Calculated properties

| Compound | Symmetry | Case | Method | Theoretical widest DOS gap near the Fermi level E_F [eV] | Theoretical highest occupied to lowest unoccupied eigenvalue gap [eV] | experiment |
|---|---|---|---|---|---|---|
| rhombohedral Cd1 O6 Rb2 Se2 | R3̄m, #166 | substitutional sulfur impurity at the selenium site (S_Se), 1 in 6 | HSE06 | 4.803 | 4.803 | undoped Cd1 O6 Rb2 Se2 (R-3m): band gap = 4.75 eV (powder, UV-vis diffuse reflectance) |